At the DFT (r2SCAN) level, TaSbS₅ (Amm2, no. 38) (remark: doubtful: it includes the strain energy of another functional's geometry) shows a formation energy of -0.27 eV/atom.
At the PBE+D3(BJ) level, Nb₃MoS₇Se (P3m1, no. 156) (remark: doubtful) shows a density of states within about 0.4 eV of the Fermi level of 0.536 states/eV per atom.
According to rev-vdW-DF2, ReNCl₄ (I4, no. 79) has a computed band gap of 0.84 eV.
At the rigid-ion Morse (force field) level, BaSrTi2O6 (I4mm) (+1.2% biaxial strain in the (001) plane) (remark: doubtful) shows an energy relative to the unstrained cell of 2.494 meV/atom and a mean in-plane stress, positive in tension of 2.607 GPa.
At the DFT (r2SCAN) level, FePb₂SbO₆ (P4/mmm, no. 123) (at 4 GPa) shows a net magnetic moment of 0.50 μB/atom.
According to DFT-PBEsol, a sheet of SnSe (+1.2% biaxial strain in its plane) has an electron affinity of 3.58 eV.
According to PBE+U, NaGd₄MnO₈ (Cmmm, no. 65) has a largest spin moment on one atom of 6.860 μB.
At the PET-OMAD-S (machine-learned potential) level, ZrNb₂TaSi₈ (C222, no. 21) (+2.4% (001) biaxial strain) shows an energy relative to the unstrained cell of 19.67 meV/atom and a mean in-plane stress, positive in tension of 8.452 GPa.
According to DFT (LDA), TaTe₂ (R3̄m, no. 166) (+3% strain applied along the [112̄0] axis) has a lowest optical phonon at the zone centre (negative if imaginary) of 111.5 cm⁻¹.
According to AM05+U, CdZnS₂ (Cm, no. 8) (ε = +1% along [001], all other strain components zero) has a computed smallest direct gap of 1.608 eV.
According to DFT-PBEsol, KLaRuO₄ (I4mm, no. 107) has a formation energy of -2.04 eV/atom.
At the HSE06@PBE level, O3-NaRhO2 (R-3m) (+1.5% biaxial strain in the (0001) plane) shows a computed smallest direct gap of 3.251 eV. Experiment gives unstrained NaRhO2 (R-3m) a band gap of 1.8 eV (298 K, UV-vis diffuse reflectance).